Simulation summary

Hf2SnS3Se3, atomically thin sheet, biaxial strain ε_∥ = +3%
functional: DFT-PBE
m_h* (harmonic average over directions): 0.264 m₀
ΔE vs. the undeformed cell: 17.23 meV/atom
average in-plane stress (tensile positive): 2.171 N/m

NaCl-type LiI
functional: DFT-PBE
mean atomic volume: 28 Å³ per atom
lab value: volume = 27.00 Å³/atom (diffraction)

CoAgAl2 (P4/mmm, No. 123)
functional: DFT-PBEsol
elastic stiffness c12: 84.53 GPa
elastic stiffness c13: 116.0 GPa
elastic stiffness c33: 151.2 GPa
elastic stiffness c44: 76.38 GPa
largest single-site spin moment (m_max): 0.524 μ_B
polarization-averaged intraband plasma energy: 5.883 eV

Hf2NbTi5Si8 (Pmm2)
functional: optB88-vdW
remark: doubtful: it includes the strain energy of another functional's geometry
formation energy: -0.4 eV atom⁻¹

ordered AlP0.5As0.5 (R3m, No. 160)
functional: PET-MAD-S 1.6 (machine-learned potential)
bulk elastic modulus: 73 GPa

BiSbS3, sheet
functional: PBE+D3
remark: doubtful
ionization energy: 6.1 eV

TaVN2 (P4/mmm, No. 123), at 2.5 GPa
functional: DFT-PBEsol
mean density of states in a window of roughly ±0.2 eV centred on E_F: 0.721 states/eV per atom
average v_F: 4.956 10⁵ m/s

La2OSe2 (P2_1/c, No. 14), under biaxial strain of +0.8% in the (001) plane
functional: DFT-PBEsol
computed min. direct gap: 2.040 eV

ordered GaSb0.75P0.25 (P-43m, No. 215)
functional: PET-OMAD-S (machine-learned potential)
Hill shear modulus: 30.00 GPa
polycrystalline Young's modulus (Hill): 76.01 GPa
elastic stiffness c11: 81.26 GPa
elastic stiffness c12: 40.81 GPa
elastic stiffness c44: 39.08 GPa
ν_VRH: 0.267

InGaAlP3 (P3m1, No. 156)
functional: GW (G0W0 from PBE)
computed min. direct gap: 1.786 eV

CeB3C3 (R3m, No. 160), under biaxial strain of -1.5% in the (0001) plane
functional: DFT-r2SCAN
remark: doubtful: the cells may be in different spin or electronic states, so their differences needn't come from the stated change
mean density of states in a window of roughly ±0.2 eV centred on E_F: 0.444 states/eV per atom

CoNi2Cu (P2/m, No. 10), uniaxial [010] strain of -1.6%
functional: DFT-PBE
mean density of states in a window of roughly ±0.2 eV centred on E_F: 1.267 states/eV per atom
average v_F: 2.468 10⁵ m/s
spin polarization P close to the Fermi level: -71.08 %
largest single-site spin moment (m_max): 1.671 μ_B

In2Al2As3Bi (R3m, No. 160)
functional: DFT-PBEsol
mean atomic volume: 28 Å³ per atom

Si6C5Ge (P3m1, No. 156)
functional: r2SCAN+rVV10
remark: doubtful
mean density of states in a window of roughly ±0.4 eV centred on E_F: 0.132 states/eV per atom

matlockite (PbFCl) (P4/nmm), -1.5% biaxial strain in the (001) plane
functional: CHGNet 0.3.0 (machine-learned potential)
ΔE vs. the undeformed cell: 1.243 meV/atom
mean in-plane stress (negative in compression): -0.573 GPa

Zn3GeSSe2Te (Pm, No. 6)
functional: DFT-PBE
avg. NN distance at the Ge site (4 neighbors): 2.731 Å

LiLaSnP2 (Pmmm, No. 47)
functional: SevenNet-0 (machine-learned potential)
softest optical mode frequency at q = 0 (negative if unstable): -74.05 cm^-1

CaSnTi2O6 (Pmm2, No. 25)
functional: DFT-PBEsol
m_h* (harmonic average over directions): 1.171 m₀

K2TeBr6 (Fm-3m), at 2 GPa
functional: DFT-PBEsol
conduction-band effective mass: 0.30 m₀

NaSr2LaTi4O12 (P-42m, No. 111), under biaxial strain of +1.6% in the (001) plane
functional: DFT-PBE
ΔE vs. the undeformed cell: 5.332 meV/atom
mean in-plane stress (negative in compression): 4.601 GPa

CsNaF2 (R-3m)
functional: SevenNet-0+D3(BJ) (machine-learned potential)
remark: without LO-TO splitting
highest optical phonon frequency at Γ: 265 cm^-1

Co (Fm-3m, No. 225)
functional: DFT-PBEsol
elastic stiffness c12: 200.7 GPa
elastic stiffness c44: 166.9 GPa
largest single-site spin moment (m_max): 1.588 μ_B
ν_VRH: 0.295
polycrystalline longitudinal sound velocity: 6.538 km s⁻¹
isotropic aggregate V_S: 3.527 km s⁻¹
lab value: C12 = 160 GPa (298 K), C44 = 92 GPa (298 K), Poisson's ratio = 0.337 (β (fcc), 298 K); Co (cubic close-packed (fcc), nanocrystalline, Fm-3m): ordered moment = 1.8 μB (film, 21.6 nm, for Co, 300 K, SQUID magnetometry); Co (hcp, P63/mmc): longitudinal speed of sound = 5798 m/s (polycrystal), transverse speed of sound = 3037 m/s (polycrystal)

PbSnO3 (R32, No. 155)
functional: DFT-PBEsol
mean atomic volume: 15 Å³ per atom
lab value: PbSnO3 (Fd-3m): volume = 15.39 Å³/atom (diffraction)

cubic SrTiO3 (Pm-3m), -1% biaxial strain in the (111) plane
functional: DFT (LDA)
ΔE vs. the undeformed cell: 3.019 meV/atom
mean in-plane stress (negative in compression): -4.085 GPa